| formula | symmetry | system | method | remark | result | observed |
|---|---|---|---|---|---|---|
| monoclinic strontium titanium oxide (SrTi₃O₇) | P2₁/m | uniaxial strain ∥ [100]: +2% | DFT-PBEsol | - | hole effective mass (harmonic mean over directions) 2.280 mₑ; strain energy 2.059 meV atom⁻¹; axial stress under uniaxial loading (tensile positive) 2.857 GPa | - |
| InSc3N4 | Imm2 | on the lattice of GaSc3N4 | DFT (LDA) | - | electron effective mass m* 0.54 mₑ | - |
| InTlH6 | Fm-3m | - | DFT (LDA) | - | Debye temperature ΘD from the average sound velocity 300.1 K | - |
| infinite-layer CaFeO₂ | P4/mmm | - | PBEsol+DMFT | - | largest long-lived d-shell local moment in the paramagnetic state 3.762 Bohr magnetons; maximum short-time (τ = 0) d-shell moment 3.810 Bohr magnetons | - |
| cubic lanthanum aluminum fluoride (LaAlF₆) | Fm-3m | - | DFT-HSE06 | - | atomic volume 18 Å^3/atom | - |
| Mo3Te4 | R-3 | - | PET-MAD-S 1.6 (machine-learned potential) | - | formation energy per atom -0.3 eV atom⁻¹ | - |
| orthorhombic tungsten sulfide (WS₃) | Pbcn | under 0.5 GPa pressure | TM | - | calculated lowest direct bandgap 0.812 eV | - |
| tetragonal tungsten iron germanide (W₄Fe₅Ge) | P4/mmm | - | DFT-r2SCAN | - | volumetric mass density 13.52 g/cm³; nearest-neighbor distance averaged over all atoms 2.574 angstrom; a 3.019 angstrom; c-axis length 14.65 angstrom; mean W-site bond distance (CN = 8) 2.596 angstrom | - |
| cubic calcium zirconium lead oxide (CaZrPb₂O₆) | F-43m | - | HSEsol+SOC | - | calculated band-gap energy 3.8 eV | - |
| rhombohedral titanium bismuth oxide (TiBiO₃) | R-3c | - | MACE-MPA-0 (machine-learned potential) | - | lowest optical phonon frequency at Γ (imaginary shown as negative) -144.6 cm^-1 | - |
| monoclinic calcium zinc antimonide (Ca₂ZnSb₂) | C2/m | +1% (010) biaxial strain | DFT-HSE06 | - | calculated band-gap energy 0.3 eV | - |
| cubic CdPtSn intermetallic | F-43m | - | DFT-r2SCAN | - | incompressibility 106 GPa | - |
| Nb4ZrFe5 | P4/mmm | at 6 GPa | PET-OMat-S (machine-learned potential) | - | incompressibility 198 GPa | - |
| rhombohedral YCuSTe | R-3m | - | DFT-r2SCAN | - | atomic volume 24 Å^3/atom | - |
| triclinic C₈H₁₂N₄ | P-1 | under 2 GPa pressure | r2SCAN+D3(BJ) | - | a 4.986 angstrom; b-axis lattice constant 5.815 angstrom; c-axis length 7.059 angstrom; volumetric mass density 1.397 g/cm³; nearest-neighbor distance averaged over all atoms 1.140 angstrom; shortest center-to-vertex distance in the C coordination polyhedron 1.084 angstrom | C8H12N4 (P-1): a = 5.422, b = 6.157, c = 7.628 Å (183 K, X-ray diffraction, on the paper's own axes) |
| monoclinic Ga₃AlN₂As₂ | Pm | - | DFT-r2SCAN | - | density of states within about 0.2 eV of the Fermi energy 0.022 states/eV per atom | - |
| monoclinic ZrCo₃Ge₂Si₂ | Pm | - | DFT-PBEsol | - | a 4.826 angstrom; b-axis lattice constant 3.753 angstrom; c-axis length 5.993 angstrom; volumetric mass density 7.250 g/cm³; nearest-neighbor distance averaged over all atoms 2.363 angstrom; lattice parameter β (conventional cell) 97.90 ° | - |
| tetragonal lead bismuth tantalum oxide (Pb₂BiTaO₆) | P4/mmm | under 6 GPa pressure | DFT-PBEsol | - | atomic volume 14 Å^3/atom | - |
| trigonal mercury zinc sulfide (HgZn₃S₄) | P3m1 | - | GW (G0W0 from r2SCAN) | - | calculated lowest direct bandgap 1.916 eV | - |
| Ga2PSb | P3m1 | - | DFT-r2SCAN | - | elastic modulus C44 33.46 GPa; isotropic Poisson ratio (VRH) 0.237; calculated Vickers hardness (empirical relation) 6.269 GPa; aggregate compressional wave velocity VP 4.924 km s⁻¹; S-wave velocity of the polycrystalline material 2.890 km s⁻¹; Debye temperature ΘD from the average sound velocity 328.9 K | - |
| tetragonal CoAu₇ intermetallic | I4/mmm | - | PET-OMat-S (machine-learned potential) | not the ground state | lowest optical phonon frequency at Γ (imaginary shown as negative) 51.88 cm^-1 | - |
| tetragonal Pb₄SnSeTe₄ | I4/mmm | - | DFT-PBEsol | - | k at 193 nm 1.686 | - |
| monoclinic ZrPt₃Ge₂Si₂ | Pm | - | MACE-MPA-0 (machine-learned potential) | - | incompressibility 125 GPa | - |
| triclinic ZnGa₂S₂TeSe | P1 | - | DD-RSH-CAM | - | calculated lowest direct bandgap 2.688 eV; median of the energy distribution of optical transitions 6.322 eV | - |